{"formula": "MgZn2O3", "sg": "I4/mmm", "case": "(001) biaxial strain, ε∥ = +1.6%, ε⊥ = 0", "xc": "hybrid DFT (HSE06)", "calculated energy band gap [eV]": 3.18, "observed": "MgZn2O3 (alloy, P63mc): band gap 3.99 eV (film, optical transmission)"}
{"formula": "CdGaAsS", "sg": "R3m", "xc": "DFT (LDA)", "elastic constant C13 [GPa]": 45.28, "elastic constant C33 [GPa]": 133.5, "elastic constant C44 [GPa]": 24.87, "polycrystalline Poisson's ratio ν (Hill average)": 0.317, "longitudinal sound speed in the polycrystalline material [km/s]": 4.648, "shear sound speed (polycrystalline) [km/s]": 2.407}
{"formula": "InBAl6N8", "sg": "P3m1", "xc": "GW (G0W0@r2SCAN)", "calculated energy band gap [eV]": 2.51}
{"formula": "InGaN2", "sg": "P-4m2", "xc": "WC", "calculated energy band gap [eV]": 0.25, "observed": "In0.5Ga0.5N (alloy, wurtzite, P63mc): band gap 1.75 eV (film, 295 K, optical absorption)"}
{"formula": "Ga2Al2P3Sb", "sg": "Amm2", "xc": "DFT (PBEsol)", "minimum optical phonon frequency ω_min at the Γ point (imaginary modes negative) [cm^-1]": 47.77, "average lattice thermal conductivity at room temperature [W/(m·K)]": 22.08, "isotropic average of the lattice thermal conductivity tensor at room temperature in the absence of isotopic disorder [W/(m·K)]": 22.56}
{"formula": "BaB2SiTe6", "sg": "P1", "xc": "hybrid DFT (HSE06)", "V/N [Å³/atom]": 29.2}
{"formula": "ordered TlGaS1.5Te0.5", "sg": "P3m1", "xc": "HSE06+D3(BJ)", "ΔHf [eV/atom]": -0.38}
{"formula": "ordered Cd0.25Zn0.75S0.75Te0.25", "sg": "P3m1", "case": "pressure: 0.5 GPa", "xc": "DFT (r2SCAN)", "minimum optical phonon frequency ω_min at the Γ point (imaginary modes negative) [cm^-1]": 39.21}
{"formula": "Li3YSc2S3Te3", "sg": "P31m", "xc": "vdW-DF3-opt2", "calculated Eg (direct) [eV]": 1.555}
{"formula": "Sr2VWO6", "sg": "Fm-3m", "xc": "DFT (PBEsol)", "remark": "not the ground state", "density of states N(E) averaged over approximately EF ± 0.2 eV [states/eV per atom]": 0.399, "electron spin polarization in an energy window around EF [%]": 29.60, "maximum atom-resolved spin moment [μB]": 0.642}
{"formula": "Na4AuIBrCl", "sg": "P2/m", "case": "+0.8% [001] uniaxial strain", "xc": "DFT (r2SCAN)", "strain energy [meV atom⁻¹]": 0.152, "applied uniaxial stress (σ > 0 for tension) [GPa]": 0.226}
{"formula": "Pt2Zn2Si", "sg": "P-3m1", "xc": "DFT (PBEsol)", "remark": "without LO-TO splitting", "highest optical phonon frequency at Γ [cm^-1]": 332}
{"formula": "PbTiAlSnO6", "sg": "Pm", "xc": "DFT (PBEsol)", "ΔHf [eV/atom]": -2.18}
{"formula": "YFe2SiP", "sg": "I4mm", "xc": "DFT (r2SCAN)", "V/N [Å³/atom]": 14.1}
{"formula": "Rb2PBr5", "sg": "I4mm", "xc": "BLYP+D3(BJ)", "calculated Eg (direct) [eV]": 2.429}
{"formula": "TiNb5", "sg": "P-6m2", "xc": "DFT (LDA)", "ΔHf [eV/atom]": 0.18}
{"formula": "CdZnSeTe", "sg": "R3m", "case": "-0.8% biaxial strain in the (10-10) plane", "xc": "Stillinger-Weber (force field)", "strain energy [meV atom⁻¹]": 1.150, "direction-averaged in-plane stress σip (positive for tension) [GPa]": -0.824}
{"formula": "TaRuNiCu", "sg": "Pmmm", "case": "(001) in-plane biaxial strain of -2.4%", "xc": "DFT (r2SCAN)", "remark": "without LO-TO splitting", "highest optical phonon frequency at Γ [cm^-1]": 263}
{"formula": "LaTaNbIr2", "sg": "I-4m2", "xc": "M11-L", "density of states N(E) averaged over approximately EF ± 0.2 eV [states/eV per atom]": 0.655}
{"formula": "La3CuSnSe7", "sg": "P63", "case": "(0001) in-plane biaxial strain of -1.2%", "xc": "MACE-MPA-0 (machine-learned potential)", "V/N [Å³/atom]": 26.8}
{"formula": "ordered Sc3Si0.5Ge0.5C", "sg": "Fm-3m", "case": "(001) in-plane biaxial strain of +0.8%", "xc": "hybrid DFT (HSE06)", "minimum optical phonon frequency ω_min at the Γ point (imaginary modes negative) [cm^-1]": 84.62}
{"formula": "Rb2CaCl2I2", "sg": "I4/mmm", "xc": "DD-RSH-CAM", "calculated energy band gap [eV]": 6.82}
{"formula": "Ga2STe2", "sg": "Imm2", "case": "pressure: 2 GPa", "xc": "DFT (PBEsol)", "minimum optical phonon frequency ω_min at the Γ point (imaginary modes negative) [cm^-1]": 59.74}
{"formula": "ScAgTe2", "sg": "P-3m1", "xc": "DFT (PBEsol)", "compression modulus [GPa]": 62}
{"formula": "YScIn2N4", "sg": "C2/m", "xc": "DFT (PBEsol)", "ΔHf [eV/atom]": -0.87}
{"formula": "CsH2N", "sg": "Cm", "xc": "mTASK", "calculated energy band gap [eV]": 5.59}
{"formula": "IrRhPt4Al6", "sg": "I4/mmm", "xc": "DFT (PBEsol)", "elastic constant C33 [GPa]": 194.4, "elastic constant C44 [GPa]": 90.16, "polycrystalline Poisson's ratio ν (Hill average)": 0.353, "longitudinal sound speed in the polycrystalline material [km/s]": 4.713, "shear sound speed (polycrystalline) [km/s]": 2.245, "Debye temperature from elastic wave velocities [K]": 311.4}
{"formula": "Au5Ag", "sg": "Cmmm", "case": "-1% [010] uniaxial strain", "xc": "DFT (PBEsol)", "density of states N(E) averaged over approximately EF ± 0.2 eV [states/eV per atom]": 0.285, "strain energy [meV atom⁻¹]": 0.348, "applied uniaxial stress (σ > 0 for tension) [GPa]": -0.490}
{"formula": "Mg2AgInS4", "sg": "Cm", "xc": "DFT (PBEsol)", "Debye temperature from elastic wave velocities [K]": 247.9}
{"formula": "RbLiTlSb", "sg": "R3m", "xc": "WC", "electron effective mass [m₀]": 0.27}
{"formula": "Lu2NbBiO8", "sg": "C2", "xc": "DFT (PBEsol)", "shear sound speed (polycrystalline) [km/s]": 2.330, "Debye temperature from elastic wave velocities [K]": 339.6}
{"formula": "YZnNiGe2", "sg": "I-4m2", "xc": "DFT (r2SCAN)", "bulk resistivity at room temperature [μΩ cm]": 17.6}